Computed values

rev-vdW-DF2 predicts that a bismuth atom occupying a molybdenum lattice site (Bi_Mo) in WMoTe4 in P-6m2 ((0001)-oriented, in-plane biaxial strain of -1.5%, 1 of 4 sites doped) has a lattice constant a of 3.496 Å, a lattice constant c of 14.77 Å, a mean distance from the doped site to its 6 nearest neighbours of 3.048 Å and a change in volume per atom of 4.285 %.
Experiment gives LaTeCl (P4/nmm) a = 4.517, c = 8.274 Å (X-ray diffraction). r2SCAN meta-GGA gives LaTeCl in P4/nmm a lattice constant a of 4.558 Å and a lattice constant c of 8.312 Å.
GGA-PBE gives a tantalum atom occupying a titanium lattice site (Ta_Ti) in HfTiSi2 in Pmc21 (with 25% tantalum) a lattice constant a of 3.729 Å, a lattice constant b of 5.142 Å, a lattice constant c of 6.732 Å, a mean distance from the doped site to its 7 nearest neighbours of 2.711 Å and a change in volume per atom of 0.002 %.
PBE+D3(BJ) predicts that Mo2Se3Te in Pmc21 has a lattice constant a of 3.333 Å, a lattice constant b of 5.759 Å, a lattice constant c of 13.07 Å, a density of 7.369 g/cm³, a mean distance to the nearest neighbour of 2.558 Å and a mean spacing of the layers of 6.533 Å.
GGA-PBEsol gives a silicon atom occupying a gallium lattice site (Si_Ga) in CuPt-ordered GaAlAs2 (1-in-7 replacement) a lattice constant a of 4.013 Å, a lattice constant c of 19.64 Å, a mean distance from the doped site to its 4 nearest neighbours of 2.404 Å and a change in volume per atom of -0.025 %.
GGA-PBE predicts that Ti2NbN3 in Immm has a lattice constant a of 3.041 Å, a lattice constant b of 4.311 Å, a lattice constant c of 9.161 Å, a density of 6.378 g/cm³, a mean distance to the nearest neighbour of 2.128 Å and a shortest distance between two atoms of 2.117 Å.
r2SCAN meta-GGA gives an oxygen atom occupying a nitrogen lattice site (O_N) in Na2NBr in P-6m2 (1-in-8 replacement) a lattice constant a of 3.970 Å, a lattice constant c of 11.88 Å, a mean distance from the doped site to its nearest neighbour of 1.654 Å and a change in volume per atom of -0.690 %.
GGA-PBE gives Ni2GeSi in Pmn21 a lattice constant a of 3.395 Å, a lattice constant b of 5.336 Å, a lattice constant c of 5.724 Å, a density of 6.984 g/cm³, a mean distance to the nearest neighbour of 2.322 Å and a shortest distance between two atoms of 2.278 Å.
GGA-PBEsol predicts that LiAlSn2O6 in R3 has a lattice constant a of 5.195 Å and a lattice constant c of 13.61 Å.
Experimentally, BiSbSe2Te (R3m) has a = 4.16, c = 29.41 Å (powder XRD of crushed crystals). PBE+D3(BJ) predicts that BiSbSe2Te in R3m has a lattice constant a of 4.171 Å and a lattice constant c of 28.76 Å.
DFT-LDA predicts that Ga4N3As in P3m1 has a lattice constant a of 3.310 Å and a lattice constant c of 11.29 Å.
GGA-PBE gives Y substituting for Ba in BaSrIn2O5 in Cc (1 in 4) a lattice constant a of 17.44 Å, a lattice constant b of 6.135 Å, a lattice constant c of 5.969 Å, a mean distance from the doped site to its 8 nearest neighbours of 2.602 Å and a change in volume per atom of -0.522 %.
GGA-PBEsol gives MgZn3S2Se2 in Amm2 a lattice constant a of 3.926 Å, a lattice constant b of 7.910 Å and a lattice constant c of 11.13 Å.
r2SCAN meta-GGA predicts that a tin atom occupying an aluminum lattice site (Sn_Al) (site 1 of 2) in InAl2P3 in P3m1 (1-in-8 replacement) has a lattice constant a of 4.001 Å, a lattice constant c of 9.777 Å, a mean distance from the doped site to its 4 nearest neighbours of 2.570 Å and a change in volume per atom of 2.083 %.
r2SCAN meta-GGA predicts that a tungsten atom occupying a tantalum lattice site (W_Ta) (site 1 of 2) in Ta2NbP3 in C2 (1-in-10 replacement) has a lattice constant a of 3.317 Å, a lattice constant b of 17.23 Å, a lattice constant c of 3.308 Å, a mean distance from the doped site to its 6 nearest neighbours of 2.502 Å and a change in volume per atom of -0.687 %.
GGA-PBEsol predicts that a lead atom occupying a scandium lattice site (Pb_Sc) in Sc2Ti2O7 in C2/m (with 25% lead) has a lattice constant a of 6.462 Å, a lattice constant b of 8.976 Å, a lattice constant c of 5.194 Å, a mean distance from the doped site to its 6 nearest neighbours of 2.299 Å and a change in volume per atom of 4.013 %.